Calculated properties

With PBEsol, we obtain for rutile VO₂ (-0.8% equibiaxial strain in (100)) an atomic volume of 9.6 Å^3/atom. As measured, unstrained VO2 (P42/mnm) has a volume of 9.77 Å³/atom (diffraction).
Calculations on Mg2HgSeTe2 (space group I-4m2) (+2.4% biaxial strain in the (001) plane) with PBEsol yield an atomic volume of 31.4 Å^3/atom.
Calculations on orthorhombic Al₃InP₄ (space group #38) (+1.5% uniaxial strain parallel to [100]) with PET-OMat-S (machine-learned potential) yield an atomic volume of 22.3 Å^3/atom.
With MACE-MPA-0 (machine-learned potential), we obtain for CoNi3 (space group I4/mmm) (+2% uniaxial strain along [001]) an atomic volume of 11.0 Å^3/atom.
Calculations on Zr4CP4 (space group I4/mmm) (+1.5% biaxial strain in the (001) plane) with PBEsol yield an atomic volume of 23.8 Å^3/atom.
Calculations on triclinic In₄SeS₃ (space group #1) (+1.5% equibiaxial strain in (001)) with PBE+D3(BJ) yield an atomic volume of 24.5 Å^3/atom.
With MACE-MPA-0 (machine-learned potential), we obtain for cubic Tm₄CdHgS₈ (space group #216) an atomic volume of 25.3 Å^3/atom.
With PBEsol, we obtain for trigonal AuCuSn₂ (space group #164) (-1.5% uniaxial strain parallel to [11̄00]) an atomic volume of 20.2 Å^3/atom.
With rVV10, we obtain for AlBN2 (space group P-6m2) an atomic volume of 11.9 Å^3/atom.
Calculations on Ga2AlP3 (space group P3m1) with PBEsol yield an atomic volume of 20.2 Å^3/atom.
Calculations on trigonal ZnSiN₂ (space group #156) (-0.5% uniaxial strain parallel to [0001]) with PET-OMAD-S (machine-learned potential) yield an atomic volume of 10.4 Å^3/atom.
With vdW-DF-cx, we obtain for rock salt NaF (-1% uniaxial strain parallel to [110]) an atomic volume of 13.0 Å^3/atom. In experiments on unstrained NaF (Fm-3m), the volume is 12.49 Å³/atom (341 K, diffraction).
Calculations on tetragonal Cd₃S₂Se (space group #119) with PBEsol yield an atomic volume of 25.7 Å^3/atom.
Calculations on monoclinic CrTiCN (space group #8) with MACE-MPA-0 (machine-learned potential) yield an atomic volume of 8.8 Å^3/atom.
Calculations on hexagonal SnZnS₂ (space group #187) with rev-vdW-DF2 yield an atomic volume of 27.9 Å^3/atom.
With vdW-DF-C09, we obtain for monoclinic FeMoPBi (space group #6) an atomic volume of 16.6 Å^3/atom.
Calculations on orthorhombic Hf₂Au₃Ga₃ (space group #38) with RPBE yield an atomic volume of 18.5 Å^3/atom.
Calculations on cubic InP (space group #216) (+1% equibiaxial strain in (001)) with PBE+D4 yield an atomic volume of 25.8 Å^3/atom. In experiments on unstrained InP (F-43m), the volume is 25.41 Å³/atom (diffraction).
Calculations on trigonal CdHgSSe (space group #156) with PET-OMAD-S (machine-learned potential) yield an atomic volume of 26.7 Å^3/atom.
Calculations on hexagonal La₂PtZnGe₂ (space group #187) with PET-OMAD-S (machine-learned potential) yield an atomic volume of 22.5 Å^3/atom.
With CHGNet 0.3.0 (machine-learned potential), we obtain for alpha-Ge₃N₄ an atomic volume of 12.7 Å^3/atom.
Calculations on cubic TaNb (space group #221) (under 4 GPa pressure) with PBE yield an atomic volume of 17.8 Å^3/atom.
With MACE-MPA-0 (machine-learned potential), we obtain for tetragonal CuBiO₂ (space group #99) (under 8 GPa pressure) an atomic volume of 13.2 Å^3/atom.
With PBE+D3(BJ), we obtain for hexagonal W₃HfS₄Se₄ (space group #187) an atomic volume of 19.5 Å^3/atom.
With GFN1-xTB (tight binding), we obtain for anatase TiO₂ an atomic volume of 10.2 Å^3/atom. In experiments on it, the volume is 11.35 Å³/atom (298 K, diffraction).
With PET-MAD-S 1.6+D3(BJ) (machine-learned potential), we obtain for rhombohedral Ga₃AlAsSb₃ (space group #160) an atomic volume of 26.9 Å^3/atom.
Calculations on tetragonal Mn₂Fe₂PdNi₃ (space group #99) (-0.75% uniaxial strain parallel to [001]) with PBEsol yield an atomic volume of 11.9 Å^3/atom.
With PET-OMat-S (machine-learned potential), we obtain for orthorhombic PtAl₃ (space group #65) an atomic volume of 15.5 Å^3/atom.
Calculations on PdHfO3 (space group R-3) (+2% uniaxial strain along [0001]) with PET-OMAD-S (machine-learned potential) yield an atomic volume of 12.3 Å^3/atom.
With PET-MAD-S 1.6 (machine-learned potential), we obtain for tetragonal MoWSe₆ (space group #99) an atomic volume of 32.2 Å^3/atom.
With PBEsol, we obtain for orthorhombic SnSi₂O₆ (space group #21) (+1.6% equibiaxial strain in (001)) an atomic volume of 16.4 Å^3/atom.
With bond-order (force field), we obtain for ZB GaAs (+2% equibiaxial strain in (110)) an atomic volume of 23.3 Å^3/atom. Measurements on unstrained GaAs (F-43m) find a volume of 22.59 Å³/atom (diffraction).